LuYO3 (lutetium yttrium oxide) (space group P2_1/m, no. 11) | r²SCAN+D3(BJ) | V/N: 15.9 A^3/atom
Ti2NbMoN2 (space group Imm2) | DFT (r2SCAN) | V/N: 12.8 A^3/atom
CdGe2ZnO4 (space group Pm, no. 6) | SCAN+rVV10 | V/N: 14.0 A^3/atom
MgTiSe3 (magnesium titanium selenide) (space group R-3, no. 148) | DFT (LDA) | V/N: 21.4 A^3/atom
intermetallic ScTa3Zr2 (space group P-62m, no. 189) | DFT (r2SCAN) | V/N: 20.5 A^3/atom
Y4HfZrP6 (yttrium hafnium zirconium phosphide) (space group Cmmm, no. 65) | DFT (r2SCAN) | V/N: 21.1 A^3/atom
AlBiSe (space group P21/m), +2.4% uniaxial strain along [010] | rVV10 | V/N: 30.9 A^3/atom
Mn3MgSeSTe2 (space group Pm, no. 6) | MACE-MPA-0 (machine-learned potential) (remark: not the ground state) | V/N: 28.6 A^3/atom
intermetallic TiTa4 (space group R-3m, no. 166) | DFT-PBEsol | V/N: 17.4 A^3/atom
NaIn2GaCl4 (sodium indium gallium chloride) (space group P2/m, no. 10) | MACE-MPA-0 (machine-learned potential) | V/N: 30.1 A^3/atom
intermetallic HfTiAl6 (space group P-6m2, no. 187) | MS1 | V/N: 16.5 A^3/atom
CaRhSi3 (space group I4mm) | PET-OMAD-S (machine-learned potential) | V/N: 16.8 A^3/atom
Co4As4SeS3 (space group R3, no. 146) | DFT (r2SCAN) | V/N: 14.7 A^3/atom
Cd2ZnSe3 (space group I-4m2), at 1.5 GPa | PET-OMat-S+D3(BJ) (machine-learned potential) | V/N: 25.9 A^3/atom
PtMo3S7Te (space group P3m1, no. 156) | r²SCAN+rVV10 | V/N: 19.3 A^3/atom
indium monophosphide, -1% biaxial strain parallel to (110) | CHGNet 0.3.0 (machine-learned potential) | V/N: 26.3 A^3/atom [measured: unstrained InP (F-43m): volume = 25.27 Å³/atom (diffraction)]